* AlB2-type manganese diboride (space group P6/mmm): r²SCAN volume 7.9 Å³ per atom [experiment: volume 7.93 Å³/atom (diffraction)]
* Bi2Sb2S3Te3 (space group R-3m): LDA volume 27.5 Å³ per atom
* ScRuCo₂C (space group P4/mmm), -1% biaxial strain in the (001) plane: PBEsol volume 11.3 Å³ per atom
* YScAu₂Ge₂ (space group P3m1), -0.8% biaxial strain in the (0001) plane: PET-OMat-S (machine-learned potential) volume 19.9 Å³ per atom